DFT results

Formula  Symmetry  Case  Functional  Remark  Result  measured
cristobalite-type boron arsenate  I-4  -  PBE+D3  -  V/N 11.6 Å³ per atom  volume 11.26 Å³/atom (diffraction)
MoCo2B4  Immm  -  MACE-MPA-0 (machine-learned potential)  -  V/N 8.2 Å³ per atom  volume 8.34 Å³/atom (diffraction)
Mg5HgSTeSe4  Cm  -  GGA-PBEsol  -  E_form -0.99 eV atom⁻¹  -
Li6AsPO8  Pm  -  GGA-PBE  doubtful  hole effective mass (harmonic mean over directions) 3.477 m_0  -
(11-20)-oriented CoAg surface  P-6m2  5.4 Å film  GGA-PBE  -  surface energy 1.02 J/m²  -
MoOs  P-6m2  -  GGA-PBEsol  -  a-axis lattice constant 2.749 Å; c-axis lattice parameter 4.440 Å; D_calc 16.35 g cm⁻³; nearest-neighbor distance averaged over all atoms 2.729 Å; smallest interatomic separation 2.729 Å  -
defect chalcopyrite cadmium gallium selenide  I-4  -  GGA-PBE  -  V/N 27.0 Å³ per atom  volume 25.28 Å³/atom (diffraction)
ZnSnAsP  Cc  -  r2SCAN meta-GGA  -  V/N 23.9 Å³ per atom  -
Tl4Al4P4SbAs3  P3m1  -  PET-MAD-S 1.6 (machine-learned potential)  -  E_form -0.17 eV atom⁻¹  -
HfNbCN  P4/mmm  point defect V_N^{×}, 32-atom cell  GGA-PBE  -  density of electronic states g(E) within roughly 0.4 eV on either side of the Fermi level 0.365 states/eV per atom  -
(100)-oriented TaNbSb2 surface  Imm2  5.5 Å film  PET-OMAD-S (machine-learned potential)  -  surface energy 1.79 J/m²  -
GaAl5As6  P3m1  -  PBEsol+D3(BJ)  -  computed largest spacing between adjacent energy levels near the Fermi level 1.353 eV; computed E_LUMO − E_HOMO 1.353 eV  -
Cu3Se2  P-421m  (100) surface, 12.5 Å film  GGA-PBEsol  -  density of electronic states g(E) within roughly 0.2 eV on either side of the Fermi level 0.683 states/eV per atom  -
cubic lithium bismuthide  -  point defect Sb_Bi, 1 in 8  r2SCAN meta-GGA  doubtful  average of the 8 shortest interatomic distances from the doping site 2.864 Å  -
Cs2LiGaF6  P-3m1  -  GGA-PBEsol  -  a-axis lattice constant 6.196 Å; c-axis lattice parameter 5.073 Å  a = 6.249, c = 5.086 Å (2L elpasolite, Cs2LiGaF6 type)
GaAl5N6  P3m1  point defect V_Ga^{×}, 48-atom cell, from the pure elements  GGA-PBEsol  -  defect formation enthalpy ΔH_f 7.57 eV  -